crystal  space group  case  functional  remark  result  measured
Sr3Fe2CuO8  Pmmm  -  DFT-HSE06  -  highest spin magnetic moment among all atomic sites 3.769 Bohr magnetons  -
C14H8Fe2N6O4S4  P-1  P = 4 GPa  TM  -  highest spin magnetic moment among all atomic sites 1.947 Bohr magnetons  -
SrFeSb2O6  R3  keeping the CaFeSb2O6 lattice  AK13  -  highest spin magnetic moment among all atomic sites 3.695 Bohr magnetons  -
Li3UO4  Cmmm  -  DFT-HSE06  -  highest spin magnetic moment among all atomic sites 0.816 Bohr magnetons  -
BiCrCl6  C2  keeping the BiCrBr6 lattice  DFT (LDA)  -  highest spin magnetic moment among all atomic sites 2.812 Bohr magnetons  -
Tl4MnSnF12  R-3m  P = 4 GPa  DFT (LDA)  -  highest spin magnetic moment among all atomic sites 2.795 Bohr magnetons  -
Ca2CrSbO6  C2/m  120° spiral magnetic order  WC  -  highest spin magnetic moment among all atomic sites 2.567 Bohr magnetons; total energy with respect to the solution started from parallel spins 12.25 meV per Cr atom  Ca2CrSbO6 (P21/c): ordered moment 2.564 μB (for Cr, 2 K, neutron powder diffraction)
Rb2MgMnF6  P4/mmm  +1% (001) biaxial strain  DFT-r2SCAN  not the ground state  highest spin magnetic moment among all atomic sites 4.620 Bohr magnetons; elastic strain energy 0.944 meV/atom; mean in-plane normal stress in the tension-positive convention 1.398 GPa  -
MoGeO4  P-421m  -  DFT-HSE06  -  highest spin magnetic moment among all atomic sites 1.761 Bohr magnetons  -
CrOCl  -  sheet, +1% uniaxial strain in its plane, at right angles to a shortest lattice vector, other dimensions held  DFT-PBEsol  -  highest spin magnetic moment among all atomic sites 2.406 Bohr magnetons; elastic strain energy 1.112 meV/atom; uniaxial membrane stress (negative in compression) 1.828 N/m  -
MgMnW2O8  P2  magnetic configuration: parallel  DFT-PBEsol  -  highest spin magnetic moment among all atomic sites 3.868 Bohr magnetons  -
C6H6Cl6FeO9Ru2  P-1  P = 0.5 GPa  vdW-DF-cx  -  highest spin magnetic moment among all atomic sites 3.520 Bohr magnetons  -